Compound & Symmetry & System & Method & Remark & Result & experiment \\
\hline
NiAs-type MgTe(11-20) & #194 & 8.4 Å thick film & HSE12s & - & computed band gap 2.48 eV & bulk MgTe (F-43m): band gap 3.67 eV (2 K) \\
Ga6P5As & #157 & substitutional Ge impurity at the P site (GeP) (site 1 of 2), 1 of 15 replaced & mBEEF & doubtful: it includes the strain energy of another functional's geometry & substitution energy 1.88 eV & - \\
Ti4MgS8 & #166 & substitutional N impurity at the S site (NS) (3-fold site), 1 of 32 replaced & PET-OMat-S (machine-learned potential) & - & substitution energy 0.51 eV & - \\
ScCaSe2(110) & #123 & 11.2 Å thick film & DFT-r2SCAN & - & work function 2.47 eV & - \\
InGa6As7 & Cm & - & M06-2X & - & computed widest gap near the Fermi level 3.901 eV; computed gap between filled and empty levels 3.901 eV & - \\
PtTa2S6 & C2/m & Se substituting for S (site 2 of 3), 1 in 18 & BEEF-vdW & doubtful: it includes the strain energy of another functional's geometry & substitution energy 0.39 eV & - \\
Zn2Hg2MgTe5 & #8 & neutral Hg antisite on the Zn site (HgZn) (site 1 of 2), 30 atoms per supercell, pure elements as reference & DFT-PBEsol & - & defect formation energy 0.41 eV & - \\
FeTlSe2(100) & #12 & 10.3 Å thick film & optB88-vdW & not the ground state; doubtful & work function 4.05 eV & - \\